W4MoC5 in P-6m2, hexagonal, compare: mixture | RPBE | RPBE equilibrium volume: 10.62 Å³ per atom | RPBE formation energy: -0.097 eV/atom
Mg5Ir2Pt in I4_1/amd, tetragonal, compare: mixture | RPBE | RPBE equilibrium volume: 16.75 Å³ per atom | RPBE formation energy: -0.417 eV/atom
rocksalt indium nitride, compare: structure | RPBE | RPBE equilibrium volume: 13.34 Å³ per atom | RPBE formation energy: 0.484 eV/atom [lab value: InN (P63mc): volume 15.39 Å³/atom (diffraction), formation enthalpy -4.8 kcal/mol (298 K)]
Ru4Pt4Sb in Cmmm, orthorhombic, compare: mixture | RPBE | RPBE equilibrium volume: 16.52 Å³ per atom | RPBE formation energy: -0.078 eV/atom
TaNCl in Pmmn, orthorhombic, compare: mixture | RPBE | RPBE equilibrium volume: 22.01 Å³ per atom | RPBE formation energy: -1.060 eV/atom
NbAl4 in P4/nmm, compare: mixture | RPBE | RPBE equilibrium volume: 16.46 Å³ per atom | RPBE formation energy: -0.309 eV/atom
Sc3Pt2 in R-3, rhombohedral, compare: structure | RPBE | RPBE equilibrium volume: 20.97 Å³ per atom | RPBE formation energy: -1.027 eV/atom
BaHgSn in P6_3/mmc, hexagonal, compare: mixture | RPBE | RPBE equilibrium volume: 36.67 Å³ per atom | RPBE formation energy: -0.476 eV/atom [lab value: volume 33.17 Å³/atom (diffraction)]
CsNi3Sn5 in P6/mmm, hexagonal, compare: unasked | RPBE | RPBE equilibrium volume: 28.50 Å³ per atom | RPBE formation energy: -0.200 eV/atom
CsPbAsO4 in Pnma, orthorhombic, compare: structure | RPBE | RPBE equilibrium volume: 21.02 Å³ per atom | RPBE formation energy: -1.310 eV/atom
TaCoGe in Pnma, orthorhombic, compare: structure | RPBE | RPBE equilibrium volume: 14.37 Å³ per atom | RPBE formation energy: -0.379 eV/atom
BaCaCl4 in C2/c, monoclinic, compare: mixture | RPBE | RPBE equilibrium volume: 33.27 Å³ per atom | RPBE formation energy: -2.455 eV/atom